Computed values

| Formula | Space group | Theory | Bulk modulus B_0 [GPa] | experiment |
|---|---|---|---|---|
| WMn3Se6 | R3 | r²SCAN | 50 | - |
| CoLa3 | Pnma | r²SCAN | 31 | - |
| MoAl20Y11O48 | F222 | r²SCAN | 188 | - |
| Al2Ni | I4/mmm | r²SCAN | 125 | - |
| Ba3Ge2B6O16 | P-1 | r²SCAN | 80 | - |
| Sr22Nb10O47 | P1 | r²SCAN | 73 | - |
| triclinic bismuth nickelate | - | r2SCAN+U+rVV10 | 132 | - |
| Bi3Cd2Ca2 | C2/m | r2SCAN+rVV10 | 38 | - |
| cubic perovskite cesium magnesium fluoride | - | r²SCAN | 73 | - |
| titanium monosulfide | P-6m2 | r²SCAN | 149 | - |
| W7MoSe16 | P-6m2 | r2SCAN+rVV10 | 52 | - |
| Hg3Te2Se | Cc | r2SCAN+rVV10 | 46 | - |
| TiGeSi | C2/c | LDA | 146 | - |
| SnBeAg2SeS3 | Cm | r2SCAN+rVV10 | 66 | - |
| Ba3V2O8 | R-3m | r2SCAN+U | 79 | - |
| VZn2O4 | P4122 | r²SCAN | 180 | - |
| CoPtBe2 | Fm-3m | r²SCAN | 186 | - |
| Al4NiYGe2 | R-3m | PBEsol | 93 | - |
| purple plague (AuAl2) | Fm-3m | r²SCAN | 119 | - |
| BaAl5 | P6/mmm | r²SCAN | 58 | - |
| Sc2SbS | Pnma | r²SCAN | 83 | - |
| Zr10N8H | P-1 | r²SCAN | 225 | - |
| V4Ba12O19 | C2/m | r²SCAN | 74 | - |
| Ti3MnSr4O12 | Im-3m | r²SCAN | 190 | - |
| InSi2Sb | I-42d | r2SCAN+rVV10 | 61 | - |
| α-copper(II) orthovanadate | P-1 | r2SCAN+U+rVV10 | 82 | bulk modulus = 52 GPa (high-pressure synchrotron X-ray diffraction) |
| AuNaTe | P63/mmc | r²SCAN | 36 | - |
| Zr15NdO32 | P1 | PBEsol | 184 | - |
| cubic cobalt(II,III) oxide | - | r²SCAN | 230 | bulk modulus = 190.5 GPa (polycrystal, 295 K, resonant ultrasound spectroscopy) |
| Sn16TiCa47O16 | I4/mmm | r²SCAN | 61 | - |
| CuPdLi | P3m1 | r²SCAN | 103 | - |
| MnP-type ruthenium monophosphide | - | r²SCAN | 207 | - |